{"formula": "Sc2Ru2Al", "sg": "Immm", "case": "-0.8% biaxial strain in the (001) plane", "xc": "GGA-PBEsol", "calculated bandgap [eV]": 0.00}
{"formula": "In2CH2", "sg": "P-3m1", "xc": "GGA-PBEsol", "c11 [GPa]": 113.9, "c12 [GPa]": 30.87, "c13 [GPa]": 0.74, "c33 [GPa]": 8.60, "c44 [GPa]": -0.53}
{"formula": "ScSbSe3", "sg": "P21/m, no. 11", "case": "under uniaxial strain of -1% in the [100] direction", "xc": "PET-OMAD-S+D3(BJ) (machine-learned potential)", "V/N [Å³/atom]": 24.0}
{"formula": "BeZn3S4", "sg": "R3m, no. 160", "case": "under uniaxial strain of +0.8% in the [1-100] direction", "xc": "HSE", "calculated minimum direct energy gap [eV]": 3.798}
{"formula": "Ba2CuAl7", "sg": "P-4m2, no. 115", "xc": "HSE03", "calculated bandgap [eV]": 0.00}
{"formula": "Mn2AlPb", "sg": "I4mm, no. 107", "xc": "GGA-PBEsol", "remark": "doubtful: differences from other cells or methods may come from unequal k-meshes, smearings or other settings", "wavenumber of the lowest-lying optical phonon at the Brillouin zone centre (negative if imaginary) [cm^-1]": 61.07}
{"formula": "Al6BP7", "sg": "R3m, no. 160", "xc": "GGA-PBEsol", "V/N [Å³/atom]": 19.2}
{"formula": "Ca4GeS5", "sg": "I4, no. 79", "xc": "r²SCAN", "remark": "doubtful", "average electron effective mass [m0]": 0.46}
{"formula": "MgZn3Se4", "sg": "Pmm2, no. 25", "xc": "PET-OMat-S (machine-learned potential)", "remark": "without LO-TO splitting", "highest Γ-point phonon frequency [cm^-1]": 293}
{"formula": "CsGaC2S6", "sg": "R-3, no. 148", "xc": "r²SCAN", "remark": "doubtful", "static k value": 12.8}
{"formula": "YTeBr", "sg": "Pmmn, no. 59", "case": "biaxially strained by -1% in the (001) plane", "xc": "r2SCAN+D3(BJ)", "wavenumber of the lowest-lying optical phonon at the Brillouin zone centre (negative if imaginary) [cm^-1]": 48.47}
{"formula": "ScSF", "sg": "P4/nmm, no. 129", "xc": "r²SCAN", "remark": "doubtful", "orientationally averaged electronic relative permittivity ε_r,∞": 7.439, "long-wavelength refractive index n_∞ averaged over polarisation directions": 2.728}
{"formula": "AlAsO4", "sg": "F-43m, no. 216", "xc": "HSE", "calculated bandgap [eV]": 6.18}
{"formula": "In6AlP6Sb", "sg": "R3m", "xc": "MACE-MPA-0 (machine-learned potential)", "V/N [Å³/atom]": 26.9}
{"formula": "LiZrRuAs", "sg": "F-43m, no. 216", "xc": "r²SCAN", "average electron effective mass [m0]": 0.38}
{"formula": "H5NBr2", "sg": "Imm2, no. 44", "xc": "PBEsol+D3(BJ)", "average electron effective mass [m0]": 0.36}
{"formula": "AcZn2VN4", "sg": "I-42m, no. 121", "case": "under uniaxial strain of +1% in the [001] direction", "xc": "MACE-MPA-0+D3(BJ) (machine-learned potential)", "V/N [Å³/atom]": 13.0}
{"formula": "CdBr2", "sg": "P3m1, no. 156", "xc": "rVV10", "wavenumber of the lowest-lying optical phonon at the Brillouin zone centre (negative if imaginary) [cm^-1]": 17.61}
{"formula": "delafossite CuScO2", "sg": "R-3m", "xc": "r²SCAN", "formation enthalpy [eV/atom]": -2.62}
{"formula": "ScVO4", "sg": "Cmcm, no. 63", "xc": "r²SCAN", "formation enthalpy [eV/atom]": -3.16}
{"formula": "chalcopyrite BeGeN2", "case": "biaxially strained by +1.6% in the (100) plane", "xc": "r²SCAN", "calculated minimum direct energy gap [eV]": 3.763, "experiment": "unstrained BeGeN2 (Pmc21): band gap = 4.9 eV (powder, diffuse reflectance)"}
{"formula": "NaSnH", "sg": "P21/m", "xc": "HSE", "calculated bandgap [eV]": 0.35}
{"formula": "SrPbHgO2ICl", "sg": "Cm, no. 8", "xc": "optB88-vdW", "remark": "doubtful", "hole effective mass (harmonic mean over directions) [m0]": 0.986}
{"formula": "Na2ZnGeSe4", "sg": "Pc, no. 7", "xc": "r²SCAN", "orientationally averaged electronic relative permittivity ε_r,∞": 5.068, "long-wavelength refractive index n_∞ averaged over polarisation directions": 2.251}